{"formula": "Ga4AlP2As3(11-20)", "sg": "R3m", "case": "7.8 Å film", "xc": "DFT (LDA)", "theoretical smallest direct gap [eV]": 1.403}
{"formula": "Ge2SiC", "sg": "P3m1", "case": "(11-20) surface, 7.1 Å film", "xc": "DFT-PBE", "theoretical smallest direct gap [eV]": 0.166}
{"formula": "Ca4Sb2Se(11-20)", "sg": "P-6m2", "case": "12.4 Å film", "xc": "DFT-HSE06", "theoretical smallest direct gap [eV]": 1.432}
{"formula": "GaSe", "sg": "P-6m2", "xc": "MS2", "theoretical smallest direct gap [eV]": 1.247, "observed": "smallest direct gap 2.02 eV (2H epsilon layered hexagonal, 300 K, optical absorption)"}